DFT results

Calculations on indium gallium antimonide (In3GaSb4) (P-43m) with PBE yield a bulk modulus of 38 GPa. With PBE, we obtain for niobium vanadium silicide (NbVSi4) (P2) a maximum local spin moment of 0.000 μ_B. With vdW-DF, we obtain for a sheet of W2MoS3Se3 (remark: doubtful) an EA of 4.0 eV. With r2SCAN, we obtain for AsLi2O12SbSr6 (R-3) (-1.6% biaxial strain parallel to (11-20)) a cell parameter along the c axis of 10.89 Å, a crystallographic density Dx of 5.285 g/cc, a ⟨dNN⟩ of 2.080 Å, a minimum distance from As to its nearest neighbors of 1.861 Å, a d_max from As to its first coordination shell of 1.871 Å and a perpendicular strain ε⊥ along the (11-20) normal of 1.012 %. Calculations on orthorhombic GeNi ((001) in-plane biaxial strain of +3%, no out-of-plane cell relaxation) with PBE yield an average DOS within approximately ±0.2 eV of the Fermi level of 0.309 states/eV per atom. With rev-vdW-DF2, we obtain for tungsten molybdenum sulfide (WMo3S8) (Pmm2) a mean atomic volume of 18 Å3/atom. With PET-OMAD-S (machine-learned potential), we obtain for La4AgAlSn2 (C2/m) a mean atomic volume of 27 Å3/atom. Calculations on cesium rubidium fluoride (CsRbF2) (P4/mmm) with revPBE (remark: doubtful) yield a harmonic average of the effective mass of holes over crystal directions of 1.719 mₑ. Calculations on antifluorite Mg2Sn with r2SCAN yield a cell length a of 6.749 Å, a crystallographic density Dx of 3.615 g/cc and a ⟨dNN⟩ of 2.922 Å. Experimentally, it has a = 6.76 Å (cF12) and a density of 3.591 g/cm³. Calculations on lithium chloride (LiCl) (F-43m) with r2SCAN yield a mean atomic volume of 20 Å3/atom. When LiCl (Fm-3m) is measured, the volume is 17.00 Å³/atom (diffraction). With r2SCAN, we obtain for zirconium niobium ruthenium silicide (ZrNbRu2Si2) (Pm) (at 2 gigapascals) a cell length a of 6.535 Å, a unit cell dimension b of 3.741 Å, a cell parameter along the c axis of 11.15 Å, a crystallographic density Dx of 8.082 g/cc, a ⟨dNN⟩ of 2.532 Å and a minimum distance from Nb to its nearest neighbors of 2.655 Å. Calculations on Fe2CoPtNi8 intermetallic (Amm2) with PET-OMat-S (machine-learned potential) yield a shear modulus (VRH average) of 88.97 GPa and a modulus of elasticity (Hill average) of 230.9 GPa. With optB86b-vdW, we obtain for L12 FePt3 (remark: not the ground state) a magnetic moment per atom of 1.1 μB/atom. Measurements on Fe0.25Pt0.75 (alloy, Fm-3m) find a saturation moment per atom of 0.94 μB (4.2 K, magnetization). With PBE, we obtain for potassium lithium gallium oxide (K2Li3GaO4) (P2_1/c) (-1.6% biaxial strain parallel to (001)) a d_max from K to its first coordination shell of 3.120 Å and a perpendicular strain ε⊥ along the (001) normal of 1.064 %. Calculations on GePt3Si (Cmcm) (-1% biaxial strain parallel to (001)) with r2SCAN (remark: doubtful) yield an average DOS within approximately ±0.2 eV of the Fermi level of 0.315 states/eV per atom and an energy relative to the unstrained structure of 1.873 meV atom⁻¹. With PBEsol, we obtain for cubic PbZrO3 (Pm-3m) a shear modulus (VRH average) of 85.38 GPa, a modulus of elasticity (Hill average) of 219.9 GPa, a second-order elastic constant C11 of 329.4 GPa, a second-order elastic constant C12 of 94.62 GPa and a second-order elastic constant C44 of 68.85 GPa. In experiments on it, the C11 is 180 GPa (cubic perovskite, single crystal, paraelectric phase, just above Tc, slightly clamped, Brillouin light scattering) and the C44 is 71.3 GPa (cubic perovskite, single crystal, paraelectric phase, about 151 K above the antiferroelectric transition, Brillouin light scattering).